When BaPb3Ga4O10 [#1] is calculated with SevenNet-0 (machine-learned potential), the K0 is 55 GPa.

We ran PET-OMAD-S (machine-learned potential) on Hg2ZnSeTe2 [#44] (-3.6% uniaxial strain along [100]) (remark: without LO-TO splitting) and found that its ω_max(Γ) is 188 cm-1.

When TiNb2Sn [#131] is calculated with hybrid DFT (HSE06), the V/N is 18.2 Å3/atom.

When ZnAgGaSe2S [#1] is calculated with PET-OMat-S (machine-learned potential) (remark: without LO-TO splitting), the ω_max(Γ) is 344 cm-1.

When Zr2VGa3 [R-3m] is calculated with DFT-PBEsol, the lowest zone-center optical phonon frequency (negative if imaginary) is 97.74 cm-1.

When Rb3VSe4 [I-43m] is calculated with DFT (LDA) (remark: doubtful: the cell is unstable against strain in DFT), the single-crystal elastic constant C11 is 44.99 GPa, the single-crystal elastic constant C12 is 6.79 GPa and the single-crystal elastic constant C44 is -6.84 GPa.

When Y2CuGe [#38] is calculated with DFT (LDA) (remark: doubtful: it includes the strain energy of another functional's geometry), the heat of formation is -0.60 eV atom⁻¹.

When AlBNP [#25] is calculated with HISS, the theoretical bandgap energy is 0.00 eV.

When L12 TiPt3 [Pm-3m] (+2% uniaxial strain along [111], other dimensions held) is calculated with DFT (r2SCAN), the average nearest-neighbor distance is 2.772 Å, the shortest Ti nearest-neighbour distance is 2.772 Å and the maximum first-shell Ti–neighbour separation r_max is 2.810 Å.

When AgGaTe2 [P3m1] (on the lattice of InGaTe2) is calculated with SOGGA11, the DOS near EF (about ±0.2 eV) is 0.712 states/eV per atom.

When Ti3Ir2Pt [P4/mmm] (-1.2% biaxial strain in the (001) plane) is calculated with DFT (r2SCAN), the DOS near EF (about ±0.2 eV) is 0.912 states/eV per atom, the energy relative to the unstrained structure is 5.687 meV/atom and the average in-plane normal stress (+ tensile, − compressive) is -5.121 GPa.

We ran hybrid DFT (HSE06) on Sr2Ag3AuAl6 [#187] and found that its polycrystalline longitudinal elastic wave velocity vl is 4.843 km s⁻¹, its polycrystalline transverse sound velocity is 2.866 km s⁻¹ and its elastic Debye temperature θD is 346.6 K.

When beta-digallium triselenide (+1.5% biaxial strain in the (010) plane) is calculated with DFT-PBEsol (remark: doubtful), the ε∞ (isotropic average) is 8.417 and the zero-frequency electronic refractive index (directional average) is 2.901. In the lab, unstrained Ga2Se3 (F-43m) shows a refractive index of 2.7 (Wemple-DiDomenico fit to the index from reflectance below the gap). In the lab, unstrained Ga2Se3 (phase not stated) shows an electronic permittivity of 8.9.

We ran hybrid DFT (HSE06) on MgCa2Pt2 [Immm] and found that its DOS near EF (about ±0.2 eV) is 0.331 states/eV per atom.

When Li2Al2SeS3 [C2] is calculated with optB88-vdW (remark: doubtful: it includes the strain energy of another functional's geometry), the heat of formation is -1.43 eV atom⁻¹.

We ran hybrid DFT (HSE06) on ZrWN2 [#187] and found that its theoretical bandgap energy is 0.00 eV.

We ran DFT (r2SCAN) on Sr2HfS4 [Pbam] and found that its V/N is 25.0 Å3/atom.

When NaBi2TaO6 [#146] is calculated with HSEsol, the theoretical smallest direct gap is 4.298 eV.

When ordered Hf0.5Zr0.5Ag5 [#139] is calculated with DFT-PBEsol, the V/N is 17.4 Å3/atom.

When Pt3Cu [#139] is calculated with EAM (force field), the V/N is 13.9 Å3/atom.

When TiSn [#194] is calculated with PET-OMAD-S (machine-learned potential) (remark: without LO-TO splitting), the ω_max(Γ) is 273 cm-1.

We ran AM05+U on gahnite (zinc aluminate) and found that its ε∞ (isotropic average) is 3.338, its zero-frequency electronic refractive index (directional average) is 1.827 and its extraordinary minus ordinary refractive index is 0.000. As measured, it has a refractive index of 1.805 (spinel, at 589 nm, artificial).

We ran PET-OMat-S (machine-learned potential) on La3Te2S [#164] (remark: without LO-TO splitting) and found that its ω_max(Γ) is 241 cm-1.

We ran v2-sregTM on tantalum diarsenide (TaAs2) [#181] (remark: doubtful) and found that its DOS near EF (about ±0.2 eV) is 0.482 states/eV per atom.

When ordered Hg0.25Zn0.75Te0.75S0.25 [#8] is calculated with DFT-PBEsol (remark: doubtful: the gap is so narrow that the bands may be inverted), the conduction-band effective mass is 0.06 m_0.

When ordered Cd0.4Hg0.4Zn0.2Se [#44] is calculated with PET-OMat-S (machine-learned potential), the K0 is 45 GPa.

We ran DFT (r2SCAN) on MnBeGeSiAs4 [I-4] and found that its a-axis lattice constant is 5.548 Å, its cell parameter along the c axis is 11.05 Å, its calculated density is 4.536 g/cm3 and its average nearest-neighbor distance is 2.349 Å.

We ran LAK on 2H-indium(III) arsenide (+1.6% uniaxial strain along [0001], other dimensions held) and found that its energy relative to the unstrained structure is 2.497 meV/atom and its longitudinal stress in uniaxial tension (+) or compression (−) is 1.739 GPa.

We ran hybrid DFT (HSE06) on Na3Ca3AsSb2 [P-62m] and found that its theoretical smallest direct gap is 1.790 eV.

When Cs2BaCl2Br2 [I4/mmm] (on the lattice of Cs2PbCl2Br2) is calculated with M08-HX, the theoretical bandgap energy is 6.87 eV.

When A-lanthanum(III) oxide (+2% uniaxial strain along [1-100]) is calculated with DFT (r2SCAN), the average transverse strain is -0.804 %.

We ran PET-OMat-S (machine-learned potential) on Ni3InSn2 [#191] (-3% biaxial strain in the (0001) plane) (remark: without LO-TO splitting) and found that its ω_max(Γ) is 275 cm-1.